orthorhombic Ta₃Ru₄Cu in Pmmm, +3% uniaxial strain along [001]; DFT (r2SCAN); density of states within about 0.2 eV of the Fermi energy: 0.304 states/eV per atom; E(ε) − E(0): 10.48 meV atom⁻¹; uniaxial stress (tension positive): 7.532 GPa
Cd3HgS4 in P3m1; RS-DDH; calculated band-gap energy: 1.67 eV
NiAl4 in R-3m; SevenNet-l3i5 (machine-learned potential) (remark: without LO-TO splitting); top zone-centre optical mode: 347 cm^-1
orthorhombic InGaPAs in Pmm2; DFT (LDA); average volume per atom: 23.4 Å3/atom
tetragonal CoCuAl₂ in P4/mmm; DFT-PBEsol (remark: without LO-TO splitting); top zone-centre optical mode: 362 cm^-1
Sr2RhAl in R3m; DFT-PBEsol; single-crystal elastic constant C13: 11.58 GPa; single-crystal elastic constant C33: 29.90 GPa; single-crystal elastic constant C44: 5.04 GPa; unscreened plasma energy averaged over polarisation directions: 3.604 eV; Drude ħω_p (ab-plane component): 3.741 eV; bulk resistivity × MFP, directional mean: 18.92 10⁻¹⁶ Ω m²
Ag10InSn in C2/m, -3% biaxial strain in the (001) plane; PET-OMat-S (machine-learned potential); lowest optical-branch frequency at the BZ center (negative for an imaginary mode): 50.58 cm^-1
tetragonal PdCo₈ in I4/mmm; HISS; density of states within about 0.2 eV of the Fermi energy: 0.213 states/eV per atom; spin polarisation near the Fermi level: -14.33 %; maximum site-projected spin moment: 2.295 Bohr magnetons
zinc-blende BeS in F4̄3m; PET-MAD-S 1.6 (machine-learned potential); average volume per atom: 14.4 Å3/atom
tetragonal Cs₂BaH₄ in I4/mmm; WC; bulk elastic modulus: 15 GPa
tetragonal Rb₂SCl₄IBr in I4mm; DD-r2SCANH; calculated minimum direct band gap: 3.452 eV
SrCa3N4H2 in P1; BEEF-vdW; average volume per atom: 16.1 Å3/atom
triclinic Al₄Te₃SeAt₄ in P1; HSE06+D3(BJ) (remark: doubtful); me*: 0.35 m0
monoclinic RhPt₂Si in C2/m; MACE-MPA-0 (machine-learned potential); heat of formation: -0.53 eV atom⁻¹
rhombohedral NaLaTe₂ in R3̄m; DFT (r2SCAN); largest normal-mode wavenumber at the simulation cell's Brillouin-zone center: 155.8 cm^-1
trigonal LaHgO₆I in P312; DFT (r2SCAN); calculated density: 6.931 g/cm3; ⟨dNN⟩: 2.002 Å; cell parameter a: 5.596 Å; unit-cell edge length c: 4.969 Å; average La-site bond length (6 nearest neighbors): 2.453 Å
tetragonal CeFeGe₃ in I4mm, at 2.5 GPa; SCAN+rVV10 (remark: doubtful: the average over energy may be far from the value at the Fermi level itself, and can even change the other way); density of states within about 0.2 eV of the Fermi energy: 0.708 states/eV per atom
tetragonal CdZn₄Te₄S in I4̄; TASK; calculated minimum direct band gap: 2.415 eV
trigonal BeCdHgTe₃ in P3m1; DFT (r2SCAN); hole effective mass (harmonic mean over directions): 0.189 m0
monoclinic PbSnSSe in P2/m, -0.5% uniaxial strain along [100]; r2SCAN+rVV10; E(ε) − E(0): 0.093 meV atom⁻¹; uniaxial stress (tension positive): -0.223 GPa
monoclinic NbW₄Mo in C2/m, at 6 GPa; hybrid DFT (HSE06); density of states within about 0.2 eV of the Fermi energy: 0.299 states/eV per atom
rhombohedral Sc₂S₃ in R3̄c; evGW@r2SCAN; calculated band-gap energy: 3.73 eV; vs experimental value: Sc2S3 (Fddd): optical gap 2.53 eV (at an unstated temperature, by diffuse reflectance, on a powder)
hexagonal V₄SnC₂Se in P6̄m2; DFT-PBEsol; bulk elastic modulus: 176 GPa
tetragonal La₂NiZnB in P4/mmm; DFT-PBEsol; average volume per atom: 21.6 Å3/atom
cubic BAs; MS1; average volume per atom: 13.8 Å3/atom; vs experimental value: volume 13.63 Å³/atom (diffraction)
triclinic TlPS₂TeSe in P1; PET-OMAD-S (machine-learned potential); lowest optical-branch frequency at the BZ center (negative for an imaginary mode): 55.95 cm^-1
monoclinic Cs₄Pt₂S₂TeSe in Cm, at 8 GPa; TASK; calculated minimum direct band gap: 1.801 eV
monoclinic As₄O₂S₂TeSe in Cm; HSE06+D3(BJ); calculated minimum direct band gap: 1.412 eV; hole effective mass (harmonic mean over directions): 0.444 m0
tetragonal SnSi₅ in I4̄m2, at 3 GPa; DFT (r2SCAN) (remark: without LO-TO splitting); top zone-centre optical mode: 502 cm^-1
tetragonal ScZrV₂P₂ in I4mm; PET-OMAD-S (machine-learned potential) (remark: without LO-TO splitting); top zone-centre optical mode: 361 cm^-1
tetragonal Ag₂SeI₄ in I4/m; EV93; me*: 0.80 m0
tetragonal Pt₂Si, +2.4% biaxial strain in the (100) plane, other dimensions held; HSE12; density of states within about 0.2 eV of the Fermi energy: 0.196 states/eV per atom; mean magnitude of the group velocity on the Fermi surface: 13.39 10⁵ m/s; E(ε) − E(0): 26.08 meV atom⁻¹; average in-plane stress (tensile positive): 10.46 GPa